Simulation summary

According to DFT-PBE, ZrW$_2$TiSi$_4$ [Pmm2, No. 25] has a heat of formation of -0.2 eV per atom. At the PET-MAD-S 1.6 (machine-learned potential) level, Ti$_3$WSi$_4$ [Pmm2, No. 25] (remark: without LO-TO splitting) shows an ω$_{max}$(Γ) of 429 1/cm. At the DFT-PBEsol level, SnWS$_4$ [Imma, No. 74] (-2% (001) biaxial strain) shows an atomic volume of 22 Å³/atom. At the MACE-MPA-0 (machine-learned potential) level, Zn$_5$S$_2$SeTe$_2$ [C222, No. 21] shows an atomic volume of 25 Å³/atom. According to DFT-PBE, SnMg$_2$SiN$_4$ [I-4, No. 82] (uniaxial [001] strain of +1.6%, laterally clamped) has a low-frequency dielectric constant of 10. According to PBE+U, ferrous orthosilicate [Pnma, No. 62] has a heat of formation of -2.3 eV per atom. Experimentally, it has a formation enthalpy of -1479.9 kJ/mol (fayalite, 298 K). At the mBJ level, ZnCd$_2$CaO$_4$ [Cm, No. 8] shows a calculated E$_g$ of 2.4 eV. According to DFT-PBEsol, TaNb$_3$O$_8$ [C222, No. 21] (+2% (100) biaxial strain, out-of-plane dimension fixed) has an E(ε) − E(0) of 9.630 meV atom⁻¹ and a mean in-plane normal stress in the tension-positive convention of 6.671 GPa. At the DFT-PBE level, CrFe3 [C2/m] shows a ρ of 8.273 g cm⁻³, a nearest-neighbor distance averaged over all atoms of 2.432 Å, a length of lattice vector a of 4.430 Å, a length of lattice vector b of 2.432 Å, a lattice parameter c of 8.252 Å and a conventional-cell β of 97.58 °. According to DFT-PBE, TlCuBa$_2$O$_5$ (Tl-1201) (+1% (001) biaxial strain) has a perpendicular strain ε$_⊥$ along the (001) normal of -0.993 %. According to DFT (LDA), BiAgPI [R3m, No. 160] (remark: doubtful) has a Hill shear modulus of 13.88 GPa, an E$_{Hill}$ of 38.55 GPa, a C11 of 85.99 GPa, a C12 of 48.36 GPa, a C13 of 46.91 GPa and a C33 of 66.41 GPa. At the DFT-PBEsol level, an ultrathin sheet of GaIn$_5$Te$_6$ shows a VBM depth below vacuum of 5.5 eV. According to DFT-HSE06, Ge5SSeTe3 [I4mm, tetragonal] has a calculated minimum direct band gap of 0.683 eV. According to DFT-PBEsol, InAlN2 [R3m] (remark: without LO-TO splitting) has an ω$_{max}$(Γ) of 717 1/cm. According to DFT-r2SCAN, HfSiC2 [P3m1] has a reciprocal of the direction-averaged inverse hole effective mass of 0.933 m0. According to DFT-PBE, PtRu$_4$ [P-3m1, No. 164] has a DOS within ~0.2 eV of E$_F$ of 0.992 states/eV per atom. According to DFT-PBE, Ru$_2$HfY [P4/mmm, No. 123] (same cell size and shape as ScHfRu$_2$) has a calculated E$_g$ of 0.0 eV. At the MACE-MPA-0 (machine-learned potential) level, BiAgLaSb [P4/nmm, No. 129] shows an atomic volume of 28 Å³/atom. According to PET-OMat-S (machine-learned potential), tetragonal PbTiO3 [P4mm] (+3% biaxial strain in the (001) plane, other dimensions held) (remark: doubtful: it relaxed to a cell whose proportions differ from the given one's by over 8%) has an E(ε) − E(0) of 18.41 meV atom⁻¹ and a mean in-plane normal stress in the tension-positive convention of 6.400 GPa. At the GW (G0W0@PBE) level, BeO [F-43m] (-1.6% biaxial strain in the (111) plane) shows a calculated E$_g$ of 9.4 eV. Experiment gives unstrained BeO (P63mc) a band gap of 10.59 eV (ground-state structure, not zinc-blende; at Γ). At the non-SCC DFTB (tight binding) level, silicon dioxide [P1, No. 1] (+2% (001) biaxial strain, out-of-plane dimension fixed) shows an E(ε) − E(0) of 5.927 meV atom⁻¹ and a mean in-plane normal stress in the tension-positive convention of 2.929 GPa. At the GLLB-SC level, ZnCdH$_2$F$_2$ [Cmmm, No. 65] shows a calculated minimum direct band gap of 2.727 eV. At the SevenNet-0 (machine-learned potential) level, Mn$_4$C$_2$AsCl [P-6m2, No. 187] shows a heat of formation of 0.0 eV per atom. At the DFT-r2SCAN level, HgZn3Se2Te2 [Pmm2] (-1% biaxial strain in the (001) plane) shows an atomic volume of 27 Å³/atom. At the PBE+D3(BJ) level, Pt$_2$VSe$_4$Te$_2$ [C2/m, No. 12] (uniaxial [010] strain of -1.6%) shows a magnetic moment per atom of 0.2 Bohr magnetons per atom. According to DFT-PBE, Pb2ZrHfO6 [I4mm] (on the lattice of Pb2ZrTiO6) has a nearest-neighbor distance averaged over all atoms of 2.118 Å and an average distance from the Hf site to its 5 nearest neighbors of 2.027 Å. At the DFT-r2SCAN level, SrRh2 [Fd-3m] (remark: without LO-TO splitting) shows an ω$_{max}$(Γ) of 213 1/cm. According to DFT-HSE06, AlGa$_2$PSb$_2$ [P3m1, No. 156] has a calculated E$_g$ of 0.0 eV. At the DFT-r2SCAN level, Si$_3$GeO$_8$ [Pmmm, No. 47] shows a ρ of 4.819 g cm⁻³, a nearest-neighbor distance averaged over all atoms of 1.781 Å, a length of lattice vector a of 2.724 Å, a length of lattice vector b of 5.989 Å, a lattice parameter c of 6.017 Å and an average distance from the Si site to its 6 nearest neighbors of 1.793 Å. At the DFT-PBEsol level, an ultrathin sheet of ReSSe shows a DOS within ~0.2 eV of E$_F$ of 0.576 states/eV per atom and a mean 2D Young's modulus of 114.4 N/m. According to DFT-r2SCAN, iron diantimonide [Pnnm, No. 58] has a magnetic moment per atom of 0.4 Bohr magnetons per atom. According to DFT-PBEsol, AuCu3-type In$_3$Sc has an atomic volume of 22 Å³/atom. Experiment gives it a volume of 22.18 Å³/atom (diffraction).